La$_4$O$_4$SeS$_2$ (Amm2, orthorhombic)
functional: Boltzmann equation in r2SCAN
r2SCAN BTE coherent share of κ$_{lat}$ at 300 K: 3.02 %
anisotropy factor κ$_{lat}$(max)/κ$_{lat}$(min) at T = 300 K from the BTE with the r2SCAN meta-GGA: 2.07
smallest eigenvalue of the κ$_L$ tensor at 300 K (r2SCAN-BTE): 3.87 W/m·K
mean relative phonon linewidth at 300 K (r2SCAN): 1.7 %
avg. lattice thermal conductivity (LTC) at 300 K with the r2SCAN meta-GGA: 6.28 W/m·K

Au$_3$GeP$_7$ (P2$_1$/m, monoclinic)
functional: r²SCAN
E$_f$: -0.10 eV atom⁻¹

L12-ordered Ni$_3$Co
functional: r²SCAN
atomic volume: 10.7 Å³ per atom

Cd$_4$RbP$_3$ (P4/mmm, tetragonal)
functional: r2SCAN+rVV10
max. principal κ$_L$ (300 K, BTE, r2SCAN): 1.59 W/m·K

MgNa$_6$Cl$_8$ (Fm$\bar{3}$m, cubic)
functional: r²SCAN
B$_0$: 24 GPa

BaSb3 (C2/m)
functional: optB86b-vdW
crystallographic density D$_x$: 6.09 g cm⁻³
decomposition energy ΔE$_d$ (compound minus competing phases): -2 meV atom⁻¹
DOS at E$_F$: 0.19 per eV per atom

aluminum monosulfide (P6$_3$/mmc, hexagonal)
functional: derived from AMSET without the carriers' screening of phonons (r2SCAN's bands fitted to HSE06's, with spin-orbit coupling), and from the phonons' Boltzmann equation (r2SCAN+rVV10)
dimensionless figure of merit at 600 K, optimised over electron concentration, with the phonon thermal conductivity scaled from 300 K: 0.051

In$_4$Ba$_5$Te$_4$S$_7$ (Imm2, orthorhombic)
functional: HSE06
total magnetic moment per atom: 0.00 μ_B/atom

InCdSbTe (Pmn2$_1$, orthorhombic), temperature: 300
functional: Boltzmann equation in the hybrid HSE06
directionally averaged HSE06 κ$_L$ at 300 K: 5.6 W/m·K
κ$_L$ along the lowest-κ direction at 300 K (HSE06, BTE): 5.12 W/m·K
highest-to-lowest directional ratio of lattice thermal conductivity κ$_l$ at 300 K obtained by solving the BTE with HSE06: 1.16
mode-averaged phonon linewidth normalized by frequency at 300 K with the HSE06 hybrid functional: 1.5 %
relative coherence contribution to the lattice thermal conductivity at 300 K (BTE, HSE06): 1.24 %

ordered AgIn$_{0.5}$Ga$_{0.5}$O$_2$ (P2/m, monoclinic)
functional: r²SCAN
crystallographic density D$_x$: 7.23 g cm⁻³
decomposition energy ΔE$_d$ (compound minus competing phases): 27 meV atom⁻¹
E$_{coh}$: 4.08 eV atom⁻¹

SnCa$_3$Te$_4$ (P4/mmm, tetragonal), (111) slab
functional: r2SCAN+rVV10
surface energy σ: 0.49 J/m²

ordered MgSnAs$_{0.5}$P$_{1.5}$ (C2, monoclinic)
functional: r²SCAN
total magnetic moment per atom: 0.00 μ_B/atom

LiInW2O8 (C2/c)
functional: r²SCAN
atomic volume: 11.5 Å³ per atom
experiment: volume = 11.47 Å³/atom (293 K, diffraction)

Nd$_4$SbTe$_3$ (I4/mmm, tetragonal)
functional: r²SCAN
E$_f$: -1.65 eV atom⁻¹

Ga$_2$SiO$_5$ (P$\bar{1}$, triclinic)
functional: Boltzmann equation in r2SCAN
r2SCAN BTE coherent share of κ$_{lat}$ at 300 K: 7.73 %
anisotropy factor κ$_{lat}$(max)/κ$_{lat}$(min) at T = 300 K from the BTE with the r2SCAN meta-GGA: 1.34
smallest eigenvalue of the κ$_L$ tensor at 300 K (r2SCAN-BTE): 6.98 W/m·K
mean fractional phonon linewidth at T = 300 K from r²SCAN Boltzmann transport calculations: 1.71 %
κ$_l$,avg (300 K, phonon BTE, r2SCAN): 8.09 W/m·K
mean phonon thermal conductivity κ$_{ph}$ at 300 K and 20 nm grain size calculated with the r2SCAN functional: 2.7 W/m·K

Ga$_2$FeMn (I4/mmm, tetragonal), (111) slab
functional: r2SCAN+rVV10
WF: 4.37 eV

TiZrC (Imma, orthorhombic)
functional: r²SCAN
atomic volume: 15.4 Å³ per atom

BaSn2P2 (R-3m)
functional: r2SCAN, without spin-orbit coupling, averaged at 300 K
avg. m$_h$*: 0.33 m_0

InLu$_2$ (P6$_3$/mmc, hexagonal)
functional: r²SCAN
atomic volume: 25.9 Å³ per atom

NaV$_3$O$_{13}$P$_2$ (Pna2$_1$, orthorhombic)
functional: r2SCAN+U
crystallographic density D$_x$: 2.93 g cm⁻³
decomposition energy ΔE$_d$ (compound minus competing phases): 3 meV atom⁻¹

Au$_2$BaO$_4$ (I4$_1$/a, tetragonal), gap: HSE06, wavelength: 2000, pitch: 900, height: 1000
functional: r2SCAN with the gap of HSE06, with independent particles
n (film, λ = 2000 nm): 2.31
film extinction coefficient at 2000 nm: 0.00

InSbS$_4$ (P2/m, monoclinic), temperature: 300
functional: HSE06+D3
HSE06 lattice thermal conductivity κ$_{lat}$ in the c direction at 300 K from the phonon Boltzmann equation: 2.39 W/m·K

Ti$_3$B$_4$ (Immm, orthorhombic)
functional: G₀W₀@r2SCAN
G0W0 quasiparticle lifetime of electrons 2 eV above the Fermi level: 8.4 fs
electron λ$_{inel}$ (2 eV, G₀W₀): 3.6 nm
electron λ$_{inel}$ (5 eV, G₀W₀): 0.48 nm
G0W0 quasiparticle lifetime of holes 2 eV below the Fermi level: 7.5 fs
inelastic scattering length of holes at 2 eV in the G0W0 approximation: 2.2 nm

Ru3GaGe2 (P4/mmm)
functional: r²SCAN
B$_0$: 231 GPa

Pd$_6$TiLi (Fm$\bar{3}$m, cubic), spin-orbit: if heavy
functional: r²SCAN
r2SCAN square-wire resistivity ρ (w = 8 nm, T = 300 K, any SOC correction included): 34.0 uOhm cm

magnesium metaborate (C2/c, monoclinic)
functional: HSEsol
E$_f$: -2.73 eV atom⁻¹

Zr$_2$HfGe$_2$ (P4/mbm, tetragonal)
functional: r2SCAN, for the best-conducting or the mean polarisation
remark: above a zero of ε1 at 1.13 eV that is too damped to count
first plasmon energy E$_p$ (best-conducting or mean polarisation): 18.05 eV

SnCaF$_4$ (P4/mmm, tetragonal)
functional: strained cells' levels (r2SCAN, without spin-orbit coupling)
deformation potential constant E$_1$ for electrons: 3.4 eV

GdK$_3$I$_6$ (C2, monoclinic)
functional: a switching path (energies and Berry phases in r2SCAN+rVV10)
ideal polarisation reversal field: 207.7 MV/cm

MgAgAs-type hafnium nickel tin
functional: r²SCAN
atomic volume: 18.6 Å³ per atom
experiment: volume = 18.76 Å³/atom (diffraction)

Al$_2$SiTe (I$\bar{4}$2d, tetragonal), (110) slab
functional: r2SCAN+rVV10
E$_{vac}$ − E$_{VBM}$: 5.15 eV

Al$_{22}$GdO$_{34}$ (P$\bar{1}$, triclinic)
functional: r²SCAN
calculated Kane energy at the minimum direct band gap: 0.00 eV